DFT results

* antiferrodistortive strontium titanium trioxide(001) surface, top layer TiO2, then SrO, from the bulk band edges: DFT-r2SCAN VBM depth below vacuum 6.64 eV [experimental value: SrTiO3 (cubic perovskite, Pm-3m): ionisation energy = 7.5 eV ((001) face, photoelectron spectroscopy)]